Simulation summary

HSE06@PBE gives ordered WS$_{1.75}$Te$_{0.25}$ (Cm) (-1.6% uniaxial strain parallel to [100]) a calculated bandgap of 1.35 eV.
PBE+U predicts that Ag$_{2}$CoInF$_{7}$ (Imma) has an a-axis lattice constant of 7.619 angstrom, a lattice constant b of 10.85 angstrom and a unit-cell parameter c of 8.033 angstrom. Experiment gives Ag2CoInF7 (Imma) a = 7.544, b = 10.72, c = 7.851 Å (powder, on the paper's own axes).
PBE gives Cu2O (Pn-3m) an atomic volume of 13.4 Å³ per atom. When it is measured, the volume is 12.96 Å³/atom (diffraction).
rVV10 predicts that Bi$_{5}$SbSe$_{2}$Te$_{7}$ (P3m1) (remark: doubtful: the gap is so narrow that the bands may be crossed or inverted) has a calculated bandgap of 0.07 eV.